Calculated properties

## NiCl₂ in P2₁/c, no. 14
rVV10 results
remark: doubtful: it relaxed to a cell whose proportions differ from the given one's by over 8%
volume: 20.6 Å³/atom
experiment: NiCl2 (R-3m): volume 20.31 Å³/atom (diffraction)

## Ni2AuGa in Pmma, (001) surface, 12.3 Å film
r2SCAN meta-GGA results
surface energy: 1.57 J/m2

## NiCuC₄N₄, neutral point defect V_C in a sheet, 20 atoms per supercell, pure elements as reference
GGA-PBEsol results
formation energy: 3.00 eV

## cubic perovskite RbNiF₃, point defect Fe_Ni, 1 out of 6
r2SCAN meta-GGA results
remark: doubtful: the run may have ended in a false, metastable or unconverged electronic or spin state
net spin moment of the cell: 2 μB
largest spin moment on one atom: 3.541 μB